DFT results

Cd₃Zn₃Se₅Te in P3m1
functional: optB88-vdW
calculated Eg^dir: 0.314 eV

Ga₇As₄Sb₃ in R3m, pressure: 8 GPa
functional: r2SCAN
calculated Eg^dir: 0.222 eV

Mg₂ZnN₂ in C2/m
functional: r²SCAN+D3(BJ)
calculated Eg^dir: 1.087 eV

orthorhombic GeS in Pnma, +1.5% shear strain between [010] and [100]
functional: optB88-vdW
calculated Eg^dir: 1.426 eV
measured: unstrained GeS (Pnma): smallest direct gap 1.59 eV (single crystal, 295 K, photoreflectance)

Mg₄GeSe₅ in I4/m, +1% biaxial strain parallel to (001)
functional: LDA
calculated Eg^dir: 1.306 eV

Ba4Y3LuO10 in Cm, -2% biaxial strain in the (010) plane
functional: HSE06
calculated Eg^dir: 4.040 eV

magnesium carbodiimide (MgCN₂) in R3̄m
functional: WC
calculated Eg^dir: 4.504 eV

CaCd₂Zn₂Te₅ in R3m, +1.5% uniaxial deformation along [0001]
functional: RS-DDH
calculated Eg^dir: 1.576 eV

HfTi₂GeO₈ in C2/m
functional: HSE06
calculated Eg^dir: 3.411 eV

Mg2AgAlSe4 in I-42m, +2.4% biaxial strain in the (001) plane, other dimensions held
functional: BEEF-vdW
calculated Eg^dir: 1.722 eV

Pb₃S₂Se in Immm
functional: HSE06
calculated Eg^dir: 0.652 eV

In₄Al₃P₆Sb in Cm, under +3% shear between [001] and [010]
functional: HSE06
calculated Eg^dir: 1.767 eV
total energy per atom referenced to zero strain: 3.230 meV atom⁻¹
τ_shear: 1.413 GPa